Calculated properties

Rb6TeSF2 in Fm-3m, No. 225; DFT-LDA; E_form: -1.8 eV atom⁻¹
Fe3Co8Ni2 in C2/m, No. 12; DFT (PBEsol); E_form: 0.0 eV atom⁻¹
HgZn2S2Te in Imm2, No. 44; DFT (PBEsol); E_form: -0.5 eV atom⁻¹
Ga6N2P3As in Cm; PET-OMat-S+D3(BJ) (machine-learned potential); E_form: -0.3 eV atom⁻¹
AuCuIn in I4/mmm; r2SCAN+SOC (remark: doubtful: it includes the strain energy of another functional's geometry); E_form: -0.2 eV atom⁻¹
Ru2Ir3Co2 in C2/m; r2SCAN meta-GGA; E_form: 0.1 eV atom⁻¹
ordered Cd0.25Hg0.75Se in I-42m, No. 121; PET-OMat-S (machine-learned potential); E_form: -0.3 eV atom⁻¹
scheelite-type USiO4; HSE06 hybrid DFT (remark: doubtful: it includes the strain energy of another functional's geometry); E_form: -3.2 eV atom⁻¹; vs expt.: USiO4 (I41/amd): formation enthalpy = -1970 kJ/mol (powder, 298 K, oxide melt solution calorimetry)
CuHg2GaTe2S2 in C2, No. 5; DFT (PBEsol); E_form: -0.3 eV atom⁻¹
TaMoS4 in Pmma, sheet, 1 layer; r2SCAN+D3(BJ); E_form: -1.1 eV atom⁻¹
ordered HfZrMo0.75W0.25Ir in P-43m, No. 215; r2SCAN meta-GGA; E_form: -0.6 eV atom⁻¹
Nb5Ru6Pt in Immm, No. 71; DFT-LDA (remark: doubtful: it includes the strain energy of another functional's geometry); E_form: -0.2 eV atom⁻¹
ordered ZnSe0.25Te0.25S0.5 in Cm, No. 8; DFT-LDA; E_form: -0.6 eV atom⁻¹
Pd8Cd5Au3Bi2 in Cm, No. 8; HSE06 hybrid DFT (remark: doubtful: it includes the strain energy of another functional's geometry); E_form: -0.4 eV atom⁻¹
CsLuTe2 in R-3m, No. 166; PET-OMAD-S (machine-learned potential); E_form: -1.2 eV atom⁻¹
NbPt2 in Immm, No. 71; r2SCAN meta-GGA; E_form: -0.8 eV atom⁻¹
NbSn2PtTe2Se6 in P-1; rev-vdW-DF2; E_form: -0.4 eV atom⁻¹
Be2Zn3SSe4 in Imm2, No. 44; r2SCAN meta-GGA; E_form: -0.9 eV atom⁻¹
CsBF4 in Pnma, No. 62; r2SCAN meta-GGA; E_form: -3.3 eV atom⁻¹; vs expt.: formation enthalpy = -1887.8 kJ/mol, or -3.261 eV/atom (298 K)
InAlBi2 in I-42d; DFT (PBEsol); E_form: 0.1 eV atom⁻¹
NbVSi in Pnma, No. 62; DFT (PBEsol); E_form: -0.7 eV atom⁻¹
Ca3SO5 in Imm2, No. 44; DFT (PBEsol); E_form: -2.0 eV atom⁻¹
Pd6Au2Ag in C2/m; SevenNet-l3i5 (machine-learned potential); E_form: -0.1 eV atom⁻¹
La4AuBr5 in C2/m; DFT (PBEsol); E_form: -1.6 eV atom⁻¹
ScCu5 in F-43m; DFT (PBEsol); E_form: -0.2 eV atom⁻¹
IrCu in C2/m, No. 12; PET-OMAD-S (machine-learned potential); E_form: 0.1 eV atom⁻¹
Cs2NiCl5 in I4mm, No. 107; DFT (PBEsol); E_form: -1.4 eV atom⁻¹
Co2Cu5 in Immm, No. 71; PET-OMat-S (machine-learned potential); E_form: 0.1 eV atom⁻¹
CaMgLa4S6 in P2/m, No. 10; HSE06 hybrid DFT (remark: doubtful: it includes the strain energy of another functional's geometry); E_form: -2.1 eV atom⁻¹
Cd4ZnSeTe4 in I-4m2; HSE06 hybrid DFT; E_form: -0.6 eV atom⁻¹
Fr2PdH6 in Fm-3m, No. 225; MS1 (remark: doubtful: it includes the strain energy of another functional's geometry); E_form: -0.3 eV atom⁻¹
Ti6Ge2Pt in P-62m, No. 189; DFT (PBEsol); E_form: -0.7 eV atom⁻¹